DFT results

Task: estimate the LAK result for trigonal Y3LuO6 (space group P3m1).
Answer: me* 0.82 m_0

Q: What does PBEsol give for orthorhombic Ca3Y2LuRh6 (space group Cmmm)?
A: The bulk modulus B0 is 94 GPa.

Task: estimate the PBEsol result for HgZnSi2P4 (space group I-4).
Answer: frequency of the lowest Γ-point optical mode (negative values denote imaginary frequencies) 65.61 1/cm, direction-averaged optical dielectric constant 12.34, lattice thermal conductivity (κxx + κyy + κzz)/3 at 300 K 9.415 W/m·K, lattice thermal conductivity perpendicular to the c axis at 300 K 9.917 W/m·K, c-axis phonon thermal conductivity κph at T = 300 K 8.410 W/m·K and lattice thermal conductivity (κxx + κyy + κzz)/3 at 300 K with one isotope per element 9.624 W/m·K

Q: What does PBEsol+SOC give for CoC2N2S2 (space group C2/m) (at 2 GPa)?
A: The calculated VBM–CBM gap is 0.00 eV.
Measurements on CoC2N2S2 (C2/m) at ambient pressure find a band gap of 3.2 eV (powder, diffuse reflectance).

Task: estimate the rSCAN result for monoclinic ordered In0.75Ga0.25P0.5Sb0.5 (space group Cm) (remark: doubtful: it includes the strain energy of another functional's geometry).
Answer: formation energy -0.27 eV per atom

Q: What does r²SCAN give for monoclinic BeMgCd2Te4 (space group Cm)?
A: The average distance d_avg from Cd to the 4 nearest atoms is 2.806 Å and the average distance d_avg from Mg to the 4 nearest atoms is 2.820 Å.

Q: What does r²SCAN give for rhombohedral RbMg4P2Bi (space group R-3m)?
A: The me* is 0.15 m_0.

Q: What does PBEsol give for LaIrPt (space group Imma) (on the lattice of LaIrNi)?
A: The electrical resistivity at 300 K is 31.8 μΩ·cm.

Task: estimate the r²SCAN result for double perovskite barium magnesium tungstate.
Answer: mass per unit volume 7.200 g/cm3, average nearest-neighbor distance ⟨dNN⟩ 2.138 Å, a-axis length 8.113 Å and Mg-site bond length averaged over the 6 nearest neighbours 2.125 Å
Measurements on it find a = 8.134 Å (295 K, X-ray diffraction).

Q: What does HISS+SOC give for cubic HfAuPtZn (space group F-43m)?
A: The calculated VBM–CBM gap is 0.00 eV.

Q: What does r²SCAN give for Nb2Al3 (space group P4/m)?
A: The mass per unit volume is 5.415 g/cm3, the average nearest-neighbor distance ⟨dNN⟩ is 2.703 Å, the a-axis length is 6.344 Å, the unit-cell parameter c is 4.065 Å and the Nb-site bond length averaged over the 12 nearest neighbours is 2.860 Å.

Q: What does r2SCAN+rVV10 give for Hf3Rh2Cu (space group P4/mmm)?
A: The mean density of states in a window of roughly ±0.4 eV centred on EF is 0.707 states/eV per atom.

Q: What does r²SCAN give for Rb2KTcO4 (space group I-4) (at 7.5 GPa)?
A: The volume change is -15.56 %.

Q: What does r²SCAN give for monoclinic Ta4CuAg3Al4 (space group P2/m)?
A: The average distance d_avg from Cu to the 6 nearest atoms is 2.507 Å and the average distance d_avg from Ag to the 6 nearest atoms is 2.568 Å.

Q: What does r²SCAN give for monoclinic MoAu (space group P2_1/m)?
A: The Mo-site bond length averaged over the 12 nearest neighbours is 2.863 Å.

Q: What does PBEsol give for trigonal silver aluminium sulfide (space group P3m1) ((10-10) biaxial strain, ε = -0.5%)?
A: The calculated VBM–CBM gap is 1.77 eV.
Experiment gives unstrained AgAlS2 (chalcopyrite, I-42d) a band gap of 3.13 eV.